Simulation summary

MnY2ZnMg2 (I4mm) was studied in PBEsol+DMFT, where its calculated energy band gap equals 0.0 eV.
AgGaSeTe (I212121) (on the lattice of AgAlSeTe) was studied in LDA (remark: doubtful: the gap is so narrow that the bands may be crossed or inverted), where its calculated energy band gap equals 0.1 eV.
Cd3HgS2Se2 (R3m) was studied in MS-PBEl, where its calculated energy band gap equals 0.3 eV.
In experiments on unstrained PdScSb (F-43m), the band gap is 0.23 eV. Within PBEsol, half-Heusler PdScSb (+1% (001) biaxial strain) is found to have a calculated energy band gap of 0.2 eV.
Within HISS+SOC, Be3ZnSeTe3 (Pm) is found to have a calculated energy band gap of 2.3 eV.
Within N12, ZnVSc2N (P4/mmm) is found to have a calculated energy band gap of 0.0 eV.
TiNbSi2 (Pmc21) was studied in r²SCAN, where its calculated energy band gap equals 0.0 eV.
Within BLYP, Zn4Sr2Ba2Si3Ge (I4mm) is found to have a calculated energy band gap of 0.0 eV.